Calculated properties

Crystal & Space group & System & Theory & Result & lab value \\
\hline
tetragonal zirconium chromium silicide (Zr$_4$CrSi$_3$) & #140 & - & GGA-PBE & volume per atom 17 Å³ per atom & - \\
orthorhombic sodium palladium sulfide (Na$_2$PdS$_2$) & #36 & - & rev-vdW-DF2 & density ρ 3.61 g/cm³; energy above the convex hull of competing phases -23 meV atom⁻¹ & - \\
trigonal Fe$_2$RuC$_6$N$_6$ & #162 & no spin & r²SCAN & density ρ 3.40 g/cm³; cohesive energy 5.63 eV atom⁻¹ & - \\
rhombohedral NiBO$_3$ & #148 & compare: mixture & LDA against the same mixture & E(compound) − E(competing-phase mixture) in DFT-LDA 111 meV atom⁻¹ & - \\
Ga2Se5 & I4/m & - & GGA-PBE & E$_f$ -0.4 eV atom⁻¹ & - \\
cubic nickel silicide (Ni$_3$Si) & #225 & - & r²SCAN & computed band gap 0.0 eV & Ni3Si (Pm-3m): band gap = 0 eV (metallic, no gap) \\
rhombohedral thallium silver palladium bromide (TlAgPdBr$_6$) & #146 & - & HSE & computed band gap 0.8 eV & - \\
ReB2-type MnB$_2$ & - & - & r²SCAN & volume per atom 8 Å³ per atom & MnB2 (P6/mmm): volume = 7.92 Å³/atom (diffraction) \\
tetragonal intermetallic Os$_2$Zn$_2$In & #139 & - & r²SCAN & volume per atom 15 Å³ per atom & - \\
rock-salt HgS & Fm-3m & - & r2SCAN+rVV10 & magnetic moment per atom 0.0 μ_B/atom & - \\
tetragonal lanthanum nitride (LaN$_2$) & #136 & - & GGA-PBE & E$_f$ -0.9 eV atom⁻¹ & - \\
tetragonal LaAsS & #129 & - & r²SCAN & density ρ 5.73 g/cm³; energy above the convex hull of competing phases 50 meV atom⁻¹; cohesive energy 5.11 eV atom⁻¹; electronic DOS g(E$_F$) 0.07 per eV per atom & - \\